| compound | theory | formation energy [eV/atom] | observed |
|---|---|---|---|
| L21 Co₂TiGa | hybrid DFT (HSE06) | -0.5 | formation enthalpy -0.562 eV per atom (give or take 0.027, at 298 K, by direct synthesis calorimetry) |